Calculations on BaY₂H₆ (I4/mmm) with r²SCAN yield a volume of 13.9 Å³/atom. With r2SCAN+rVV10, we obtain for CsAgSiCl6 (P21) a formation energy of -1.49 eV/atom. Calculations on Er₂CuO₄ (I4/mmm) with r²SCAN yield a density of 9.21 g/cm³ and an energy above competing phases of 41 meV/atom. Calculations on PdNpTe (P6₃/mmc) with PBE yield a volume of 23.5 Å³/atom. With r²SCAN, we obtain for NaTaTeO₆ (P2₁) a density of 6.48 g/cm³, an energy above competing phases of -13 meV/atom and a cohesive energy of 5.21 eV/atom. Calculations on α-AgGaO₂ (R-3m) with r²SCAN yield a density of 7.27 g/cm³, an energy above competing phases of -63 meV/atom and a cohesive energy of 4.27 eV/atom. Calculations on Gd₂Cu₄Ga₅P₉ (R3m) with r²SCAN (remark: the magnetic order is undecided) yield a largest atomic moment of 7.01 μB, a magnetisation of 0.00 T, a size of the spin polarisation at Fermi level of 3 % and a lead of parallel spins over the best other order of -3 meV per magnetic atom. Experiment gives Tl2Hg3Se4 (C2/c) an optical gap of 1.57 eV (at an unstated temperature). Calculations on Tl2Hg3Se4 (C2/c) with HSE06 yield a calculated least direct gap of 2.11 eV. With DD-RSH-CAM with spin-orbit coupling, we obtain for RbNaCdTe₂ (I-4m2) a calculated band gap of 2.30 eV. As measured, TlBiTe2 (R-3m) has a density of 8.06 g/cm³. With r2SCAN+rVV10, we obtain for TlBiTe₂ (R-3m) a density of 8.00 g/cm³, an energy above competing phases of -36 meV/atom and a cohesive energy of 2.82 eV/atom. Calculations on Li₃AlP₂ (Ibam) with G₀W₀@r2SCAN, before the exciton yield a calculated band gap by G0W0, before the exciton of 2.94 eV. In experiments on NaMgF3 (orthorhombic perovskite, Pnma), the shear modulus is 46.7 GPa (single crystal, 298 K, isotropic average). Calculations on CaIrO3-type NaMgF₃ with r2SCAN+rVV10 yield a shear modulus of 41 GPa and a Young's modulus of 104 GPa. Calculations on NaCu₂SiO₄ (I-42m) with r²SCAN yield a largest atomic moment of 0.37 μB, a magnetisation of 0.14 T, a size of the spin polarisation at Fermi level of 100 % and a lead of parallel spins over the best other order of 8 meV per magnetic atom. Calculations on LiAuGeO₄ (Imma) with HSE06 yield a calculated least direct gap of 3.11 eV. With r2SCAN+U, we obtain for Y₂CoTiO₆ (P2₁/m) a net magnetic moment of 0.00 μB/atom. Calculations on CeNi2Al3 (P6/mmm) with PBE yield a volume of 16.3 Å³/atom.